Compound & Symmetry & Method & Remark & Total magnetic moment per atom [μB/atom] & measured \\
\hline
Bi2NiS4 & C2/m & r2SCAN+rVV10 & - & 0.00 & - \\
TiTaO3 & P-62m & r2SCAN+U & - & 0.00 & - \\
HfWO$_{5}$ & P4/nmm & r2SCAN+rVV10 & - & 0.00 & - \\
Si$_{2}$Sb$_{2}$Te & P3m1 & r2SCAN+rVV10 & - & 0.00 & - \\
NaTl$_{2}$CuSiTe$_{4}$ & Ima2 & r2SCAN+rVV10 & - & 0.00 & - \\
Mn$_{2}$WO$_{5}$ & Pbca & r2SCAN+U & - & 0.00 & - \\
LaSbTe$_{3}$ & Pnma & r2SCAN+rVV10 & - & 0.00 & - \\
Hg$_{3}$AsS$_{4}$Cl & P6$_{3}$mc & r2SCAN+rVV10 & - & 0.00 & - \\
Fe$_{2}$NiGa & P4/nmm & r2SCAN meta-GGA & - & 1.32 & Fe2NiGa (inverse Heusler, Hg2CuTi type, F-43m): saturation moment per atom 1.222 μB (SQUID magnetometry) \\
CsCu$_{3}$TiSe$_{4}$ & P2$_{1}$/m & HSEsol & - & 0.00 & - \\
Fe$_{5}$BeB$_{2}$ & I4/mcm & r2SCAN meta-GGA & - & 1.41 & - \\
CaMnGe & P$\bar{6}$2m & r2SCAN meta-GGA & the magnetic order is undecided & 0.00 & - \\
SmPtGeBr$_{7}$ & P2$_{1}$/m & r2SCAN+rVV10 & 4f moments left out & 0.00 & - \\
ThFe$_{2}$GeC & Cmcm & DFT (PBEsol) & - & 0.00 & - \\
Sr$_{2}$SnWO$_{6}$ & R$\bar{3}$ & r2SCAN+rVV10 & - & 0.00 & - \\
Li2AcV2O6 & P4/mmm & r2SCAN meta-GGA & - & 0.00 & - \\
ZrB$_{3}$ & P6/mmm & r2SCAN meta-GGA & - & 0.00 & - \\
MnRe$_{2}$O$_{6}$ & P$\bar{3}$1m & r2SCAN meta-GGA & - & 0.00 & - \\
Ga$_{2}$Ge$_{3}$Bi$_{5}$ & R$\bar{3}$m & r2SCAN+rVV10 & - & 0.00 & - \\
MnFeHfN$_{3}$ & P6$_{3}$mc & r2SCAN meta-GGA & - & 0.00 & - \\
Hf3Si5 & P-6m2 & r2SCAN meta-GGA & - & 0.00 & - \\
Ba$_{2}$MoN$_{2}$ & P6$_{3}$/m & r2SCAN meta-GGA & the magnetic order is undecided & 0.04 & - \\
Be$_{2}$As$_{2}$O$_{7}$ & P$\bar{1}$ & r2SCAN meta-GGA & - & 0.00 & - \\
Ba$_{8}$Mn$_{3}$Os$_{4}$WO$_{24}$ & Pm$\bar{3}$m & r2SCAN+U & - & 0.22 & - \\